First-principles data

With DFT (PBEsol), we obtain for RbPb₂Br₅ [I4/mcm] a calculated direct gap E_g^dir of 3.14 eV. When RbPb2Br5 (I4/mcm) is measured, the optical gap is 3.36 eV (tetragonal (NH4)Pb2Br5 type, powder, 300 K, diffuse reflectance UV-Vis).